Q: What does r2SCAN give for NaHSeO4 (sodium hydrogen selenate) (space group P2_1/c) (+2.4% uniaxial strain along [001])?
A: The lattice parameter a is 5.247 angstrom, the lattice parameter b is 7.831 angstrom, the lattice parameter c is 9.505 angstrom, the ρ is 3.063 g/cm^3, the nearest-neighbor distance averaged over all atoms is 1.557 angstrom and the minimum first-shell coordination distance d_min of O is 1.007 angstrom.
Experimentally, NaHSeO4 (P21/c) has a = 5.295, b = 7.873 Å (diffraction structure determination, on the paper's own axes).

Task: estimate the rev-vdW-DF2 result for NbReS4 (space group P-6m2) (at 0.5 GPa).
Answer: lattice parameter a 3.273 angstrom, lattice parameter c 11.73 angstrom, ρ 6.218 g/cm^3, nearest-neighbor distance averaged over all atoms 2.434 angstrom, minimum first-shell coordination distance d_min of S 2.404 angstrom and maximum first-shell S–neighbour separation r_max 2.464 angstrom

Q: What does PBE give for ScCu3In2O6 (space group C2/m) (-2.25% uniaxial strain along [100])?
A: The lattice parameter a is 11.51 angstrom, the lattice parameter b is 3.343 angstrom, the lattice parameter c is 9.789 angstrom, the ρ is 5.604 g/cm^3, the nearest-neighbor distance averaged over all atoms is 1.920 angstrom and the minimum first-shell coordination distance d_min of Cu is 1.829 angstrom.

Task: estimate the PBE result for PbHfS3 (space group Pnma) (-1.5% uniaxial strain along [010]).
Answer: lattice parameter a 9.364 angstrom, lattice parameter b 3.731 angstrom, lattice parameter c 14.22 angstrom, ρ 6.443 g/cm^3, nearest-neighbor distance averaged over all atoms 2.580 angstrom and minimum first-shell coordination distance d_min of S 2.518 angstrom
Experimentally, PbHfS3 (Pnma) has a = 8.988, b = 3.739, c = 13.924 Å (diffraction, on the paper's own axes). Experimentally, unstrained PbHfS3 (orthorhombic, Pnma) has a density of 6.84 g/cm³ (X-ray density).

Q: What does PBEsol give for Ag2CuSn (space group Pmn2_1) (at 20 GPa)?
A: The lattice parameter a is 4.435 angstrom, the lattice parameter b is 4.781 angstrom, the lattice parameter c is 5.566 angstrom, the ρ is 11.20 g/cm^3, the nearest-neighbor distance averaged over all atoms is 2.701 angstrom and the minimum first-shell coordination distance d_min of Sn is 2.696 angstrom.

Q: What does PBEsol give for In2Ge2O7 (indium germanate) (space group Fd-3m) (at 2 GPa)?
A: The lattice parameter a is 9.736 angstrom, the ρ is 7.009 g/cm^3, the nearest-neighbor distance averaged over all atoms is 1.948 angstrom, the minimum first-shell coordination distance d_min of Ge is 1.888 angstrom, the maximum first-shell Ge–neighbour separation r_max is 1.888 angstrom and the relative volume change is -0.916 %.

Q: What does PBEsol give for ordered Na0.6Li0.4F (space group I4/mmm)?
A: The lattice parameter a is 3.167 angstrom, the lattice parameter c is 21.68 angstrom, the ρ is 2.715 g/cm^3 and the nearest-neighbor distance averaged over all atoms is 2.051 angstrom.

Task: estimate the PBE result for CuPt-ordered In0.5Ga0.5P.
Answer: lattice parameter a 4.053 angstrom, lattice parameter c 19.93 angstrom, ρ 4.331 g/cm^3, nearest-neighbor distance averaged over all atoms 2.434 angstrom, minimum first-shell coordination distance d_min of Ga 2.378 angstrom and maximum first-shell Ga–neighbour separation r_max 2.454 angstrom

Task: estimate the PBE result for RuIr3O8 (space group R-3) (-1.6% biaxial strain in the (0001) plane).
Answer: lattice parameter a 6.839 angstrom, lattice parameter c 8.604 angstrom, ρ 11.52 g/cm^3, nearest-neighbor distance averaged over all atoms 1.982 angstrom, minimum first-shell coordination distance d_min of O 1.980 angstrom and maximum first-shell O–neighbour separation r_max 2.017 angstrom

Task: estimate the PBE result for MgFeCr4O8 (space group Imm2) (-0.75% uniaxial strain along [100]).
Answer: lattice parameter a 5.926 angstrom, lattice parameter b 5.990 angstrom, lattice parameter c 8.305 angstrom, ρ 4.688 g/cm^3, nearest-neighbor distance averaged over all atoms 1.983 angstrom and minimum first-shell coordination distance d_min of Fe 1.971 angstrom

Q: What does PBEsol give for YInAlN3 (space group I4mm) (at 10 GPa)?
A: The lattice parameter a is 3.236 angstrom, the lattice parameter c is 13.12 angstrom, the ρ is 6.592 g/cm^3, the nearest-neighbor distance averaged over all atoms is 2.071 angstrom, the minimum first-shell coordination distance d_min of In is 2.109 angstrom and the maximum first-shell In–neighbour separation r_max is 2.412 angstrom.

Task: estimate the PBEsol result for Mn2Fe5Ni (space group Amm2).
Answer: lattice parameter a 3.907 angstrom, lattice parameter b 5.626 angstrom, lattice parameter c 7.824 angstrom, ρ 8.648 g/cm^3 and nearest-neighbor distance averaged over all atoms 2.398 angstrom